First-principles data

We ran DFT-PBEsol on orthorhombic zinc germanium nitride (-1% [001] uniaxial strain) and found that its effective mass of electrons is 0.19 m0.

When BeAsP (Pna21) is calculated with DFT (LDA), the computed energy gap is 1.2 eV.

We ran SCAN+rVV10 on Hf3B2N (P-3m1) (+1.2% [0001] uniaxial strain) and found that its DOS within ~0.2 eV of EF is 0.276 states/eV per atom.

We ran DFT-HSE06 on Sb4SSe5 (C2/m) (-2.4% isotropic strain within the (001) plane) and found that its computed energy gap is 0.0 eV.

Experimentally, unstrained NbO2 (I41/a) has a volume of 11.68 Å³/atom (diffraction). We ran MACE-MPA-0 (machine-learned potential) on niobium dioxide (I41/amd) (-1.5% isotropic strain within the (001) plane) and found that its mean atomic volume is 13 Å³/atom.

When InAl2B2BiSb4 (Imm2) is calculated with MACE-MPA-0 (machine-learned potential) (remark: without LO-TO splitting), the ω_max(Γ) is 426 cm^-1.

When La2CI2 (P-3m1) (in the Y2CI2 lattice) is calculated with HSE06+D3(BJ), the computed smallest valence-to-conduction band gap at the same k-point is 0.580 eV.

We ran MS-PBEl on Mo2Co5Rh (Amm2) and found that its magnetization M is 0.4 μ_B/atom.